Computed values

r2SCAN meta-GGA run on C3H6WN2O6 [P21/m] finished: ε∞ (isotropic average) = 2.732, directionally averaged long-wavelength refractive index = 1.653
DFT (PBEsol) run on Sr₂GeS₃ [C2/c, no. 15] finished: ε∞ (isotropic average) = 6.773, directionally averaged long-wavelength refractive index = 2.603
DFT (PBEsol) run on KO4Cl [P42/nmc] finished: ε∞ (isotropic average) = 2.200, directionally averaged long-wavelength refractive index = 1.483, linear birefringence (e-ray index minus o-ray index) = 0.003; vs measured: KO4Cl (Pnma): refractive index = 1.4717
DFT (PBEsol) run on Zn₃PbSe₂Te₂ [Pmm2, no. 25] (remark: doubtful) finished: ε∞ (isotropic average) = 9.284, directionally averaged long-wavelength refractive index = 3.047
r2SCAN meta-GGA run on C₅RuSe₅ [C2/c, no. 15] finished: ε∞ (isotropic average) = 5.346, directionally averaged long-wavelength refractive index = 2.312
DFT (PBEsol) run on Cu₂MgSiS₂Se₂ [C2, no. 5] (remark: doubtful) finished: ε∞ (isotropic average) = 7.654, directionally averaged long-wavelength refractive index = 2.767
DFT (PBEsol) run on SnCaRb₂Te₄ [I-42m, no. 121] (remark: doubtful) finished: ε∞ (isotropic average) = 6.798, directionally averaged long-wavelength refractive index = 2.607
N12 run on SnPdF₆ [R-3m, no. 166] (remark: doubtful) finished: ε∞ (isotropic average) = 4.509, directionally averaged long-wavelength refractive index = 2.123
EV93 run on Y2ScAlN4 [Pmmm] (remark: doubtful) finished: ε∞ (isotropic average) = 10.20, directionally averaged long-wavelength refractive index = 3.194
r²SCAN+D3(BJ)-ATM run on Al₂Ga₃InN₆ [C222, no. 21] finished: ε∞ (isotropic average) = 5.298, directionally averaged long-wavelength refractive index = 2.302
HLE16 run on ThCs₂I₆ [Fm-3m, no. 225] finished: ε∞ (isotropic average) = 2.895, directionally averaged long-wavelength refractive index = 1.702, linear birefringence (e-ray index minus o-ray index) = 0.000
DFT (PBEsol) run on ZnCd₂MgTe₄ [P-42m, no. 111] (remark: doubtful) finished: ε∞ (isotropic average) = 8.000, directionally averaged long-wavelength refractive index = 2.829
r2SCAN meta-GGA run on C6H7NSe3 [P21/m] (remark: doubtful) finished: ε∞ (isotropic average) = 3.484, directionally averaged long-wavelength refractive index = 1.867
DFT (PBEsol) run on MgZn3Se4 [P3m1], on the lattice of MgZn3S4 finished: ε∞ (isotropic average) = 6.508, directionally averaged long-wavelength refractive index = 2.551
SG4 run on SnCd₂O₄ [Fddd, no. 70] (remark: doubtful) finished: ε∞ (isotropic average) = 6.219, directionally averaged long-wavelength refractive index = 2.494
AK13 run on Bi₂PbS₄ [R-3m, no. 166] finished: ε∞ (isotropic average) = 9.741, directionally averaged long-wavelength refractive index = 3.121
SOGGA11 run on NpNa₅O₆ [C2/m, no. 12], +1.5% biaxial strain in the (100) plane finished: ε∞ (isotropic average) = 2.991, directionally averaged long-wavelength refractive index = 1.729
DFT (PBEsol) run on Pb2FeH6 [Fm-3m] (remark: doubtful) finished: ε∞ (isotropic average) = 11.31, directionally averaged long-wavelength refractive index = 3.364
DFT (PBEsol) run on RbMgSb [P4/nmm] (remark: doubtful) finished: ε∞ (isotropic average) = 7.840, directionally averaged long-wavelength refractive index = 2.800
N12 run on InZnPSe [R3m, no. 160] (remark: doubtful) finished: ε∞ (isotropic average) = 8.502, directionally averaged long-wavelength refractive index = 2.916
EV93 run on Mg₄Cd₂S₃Se₃ [P3m1, no. 156] finished: ε∞ (isotropic average) = 4.508, directionally averaged long-wavelength refractive index = 2.123, linear birefringence (e-ray index minus o-ray index) = -0.020
DFT-LDA run on rutile GeO₂ finished: ε∞ (isotropic average) = 4.433, directionally averaged long-wavelength refractive index = 2.105; vs measured: electronic permittivity = 4.1 (in the basal plane), refractive index = 2.05 (tetragonal, rutile)
r2SCAN meta-GGA run on Cs₂PoI₆ [Fm-3m, no. 225], +4.5% biaxial strain in the (110) plane, other dimensions held finished: ε∞ (isotropic average) = 3.972, directionally averaged long-wavelength refractive index = 1.993
r2SCAN meta-GGA run on zinc-blende AlP finished: ε∞ (isotropic average) = 7.324, directionally averaged long-wavelength refractive index = 2.706, linear birefringence (e-ray index minus o-ray index) = 0.000; vs measured: electronic permittivity = 7.5 (zinc-blende), refractive index = 3.03 (near band-gap wavelength)